crystal	symmetry	case	functional	remark	result	expt.
MnCoAs2	Pmn21, #31	at p = 4 GPa	MACE-MPA-0 (machine-learned potential)	-	average volume per atom 13.7 Å3/atom	-
Al2MgCGe	P3m1, #156	under uniaxial strain of -2.4% in the [0001] direction	WC	-	density of states within about 0.2 eV of the Fermi energy 0.144 states/eV per atom	-
WNbSe4	C2/m, #12	+1% equibiaxial strain in (100)	PBE+D3(BJ)	doubtful	density of states within about 0.4 eV of the Fermi energy 0.458 states/eV per atom	-
Cd2Mn9Er	P4/mbm, #127	-	PBE	-	E_f 0.16 eV atom⁻¹	-
ordered In0.5Ga0.5P0.5As0.5	Pmm2, #25	-	PET-OMat-S (machine-learned potential)	without LO-TO splitting	ω_max(Γ) 306 cm⁻¹	-
C	Fmmm, #69	under uniaxial strain of -1% in the [100] direction	rev-vdW-DF2	-	average volume per atom 8.7 Å3/atom	unstrained C (Fmmm): volume = 8.74 Å³/atom (diffraction)
4H-ZnSe	-	+3.6% equibiaxial strain in (0001)	PBEsol	-	lattice parameter a 4.127 angstrom; c-axis lattice parameter 12.77 angstrom; mass per unit volume 5.093 g/cm³; mean nearest-neighbour (NN) spacing 2.451 angstrom; smallest first-neighbour distance of selenium 2.447 angstrom; maximum distance from Se to its first-shell neighbors 2.496 angstrom	unstrained ZnSe (F-43m): density = 5.26 g/cm³ (300 K)
fluorite TiO2	-	-	r2SCAN	-	electron effective mass 0.81 m_0	TiO2 (anatase, I41/amd): electron mass = 1 m_e (approximate)
hexagonal BN	-	-	optB88-vdW	-	calculated energy gap 3.44 eV	band gap = 5.97 eV (h-BN, approximate)
CdMnSeTe	P3m1	-	MACE-MPA-0 (machine-learned potential)	-	second-order elastic constant C44 10.80 GPa; ν_VRH 0.347; aggregate compressional wave velocity VP 3.318 km/s; speed of sound (shear waves, polycrystal) 1.607 km/s; θD from elastic constants 170.1 K	-
delafossite InCuO2	R-3m, #166	-0.5% equibiaxial strain in (10-10)	PBEsol	doubtful	hole conductivity effective mass (directional harmonic mean) 3.087 m_0	-
KMnP	P4/nmm	-3% biaxial strain in the (001) plane	PBE	not the ground state	density of states within about 0.2 eV of the Fermi energy 0.648 states/eV per atom; spin polarisation in the vicinity of the Fermi level -34.32 %; max. atomic spin moment ms 1.687 μ_B; strain-induced change in total energy 12.13 meV/atom; average of the two in-plane principal stresses (tension taken as positive) -2.402 GPa	unstrained KMnP (P4/nmm): ordered moment = 3.96 μB (powder, for Mn, 12 K, neutron diffraction)
SnMn2Cr	Fm-3m, #225	lattice parameters set to WMn2Sn values	PBE	doubtful: the cells may be in different spin or electronic states, so their differences needn't come from the stated change	magnetic moment per atom 0.58 μ_B/atom	-
Co2Li9Sr	P6/mmm, #191	-	PBEsol	-	average volume per atom 18.1 Å3/atom	-
Pb2BaP2	P-3m1, #164	-	r2SCAN	without LO-TO splitting	ω_max(Γ) 277 cm⁻¹	-
Ni3Pd3Rb4S8	C2, #5	+1% equibiaxial strain in (001)	r²SCAN+rVV10	-	electron effective mass 1.04 m_0	-